{"compound": "Au2CaGe2", "space_group": "I4/mmm, tetragonal", "method": "r²SCAN", "cell volume per atom [Å3/atom]": 20.8, "measured": "volume = 20.08 Å³/atom (diffraction)"}
{"compound": "ZnY5Si2", "space_group": "I4/mcm, tetragonal", "method": "r²SCAN", "interband imaginary permittivity ε″ at 3 eV": 8.3, "interband imaginary permittivity ε″ at 5 eV": 7.9}
{"compound": "PtNi4La2As3", "space_group": "P-4m2, tetragonal", "method": "r²SCAN", "L*": 74, "CIELAB red-green coordinate a*": 1, "b* (CIELAB color)": 4, "CIELAB chroma C*": 5}
{"compound": "Sr4GeBr4", "space_group": "C2/m, monoclinic", "method": "r2SCAN+rVV10 shifted to the HSE06 gap", "static refractive index n(0)": 2.35, "high-frequency dielectric constant": 5.52, "RI at 589 nm": 2.82, "birefringence Δn at long wavelengths": 0.199, "Δn at 589 nm": 0.224, "energy at which direct absorption first reaches 1 per micrometre [eV]": 0.96}
{"compound": "Ba2CrNpS6", "space_group": "C2/m", "method": "r2SCAN shifted to the HSE06 gap", "calculated absorption threshold measured from the band-gap energy [eV]": 0.27, "energy at which direct absorption first reaches 10 per micrometre [eV]": 1.42, "optical absorption coefficient for vertical transitions at a wavelength of 589 nm [per μm]": 18, "theoretical maximum power conversion efficiency of a 0.5 μm thick solar cell from direct absorption [%]": 23.5}
{"compound": "Co2Fe3NbP6O24", "space_group": "R3, rhombohedral", "method": "r2SCAN+U", "C11 [GPa]": 241, "C12 [GPa]": 114, "C13 [GPa]": 88.9, "C33 [GPa]": 199, "C44 [GPa]": 45.8, "C14 [GPa]": -0.9}
{"compound": "LaRh2Pt", "space_group": "R-3m", "method": "r²SCAN", "5d orbital population per Pt atom (occupied states)": 8.9, "occupied Pt 5d band center relative to the Fermi level [eV]": -3.31}
{"compound": "MnVAs2", "space_group": "Pmc21, orthorhombic", "method": "r²SCAN", "cell volume per atom [Å3/atom]": 16.5}
{"compound": "EuMnOSe", "space_group": "Cmc21", "method": "r²SCAN", "energy offset ΔE to the next same-spin valence band [eV]": 0.00}
{"compound": "Mg2Sr6N", "space_group": "Fm-3m, cubic", "method": "r²SCAN", "K0 [GPa]": 21}
{"compound": "MoBr3", "space_group": "P63/mcm", "method": "r2SCAN+U+rVV10", "shear elastic modulus [GPa]": 6.2, "modulus of elasticity in tension [GPa]": 16.2, "Poisson ratio (ν)": 0.31, "density ρ [g cm⁻³]": 4.66, "modulus of hydrostatic compression [GPa]": 13.2, "universal anisotropy factor AU": 7.0, "measured": "density = 4.89 g/cm³ (hexagonal, 298 K)"}
{"compound": "SnPt2Mg3Ca2", "space_group": "Cm, monoclinic", "method": "r²SCAN", "plasma energy [eV]": 3.54, "r.m.s. Fermi speed [×10⁵ m/s]": 5.13, "product of electrical resistivity ρ and carrier mean free path λ [×10⁻¹⁶ Ω m²]": 21.5, "ωp,min [eV]": 2.17, "highest plasma frequency ωp in any direction [eV]": 4.47, "electrical resistivity times electron mean free path (ρ·λ) for transport along the best axis [×10⁻¹⁶ Ω m²]": 12.8}
{"compound": "Bi6O5F8", "space_group": "P1, triclinic", "method": "r²SCAN", "mh* along a [m_e]": 5.9, "effective mass of holes at 14° to the b-axis [m_e]": 34}
{"compound": "Co5AgS8", "space_group": "F-43m, cubic", "method": "HSE06", "calculated spin-resolved band gap (one channel) [eV]": 1.86}
{"compound": "Li2Pb3NpS6", "space_group": "C2/m", "method": "r²SCAN", "cell volume per atom [Å3/atom]": 23.7}
{"compound": "V3Nb3Sb2", "space_group": "R32, rhombohedral", "method": "r²SCAN", "unscreened intraband plasma energy [eV]": 1.86, "lowest plasmon frequency [eV]": 20.03, "Q_LSP (−ε′/ε″) at 633 nm": 0.00, "solar absorptance αs (opaque) [%]": 39, "visible transmittance T_vis at a film thickness of 10 nm [%]": 16, "spectral extent of optical hyperbolicity [eV]": 0.00}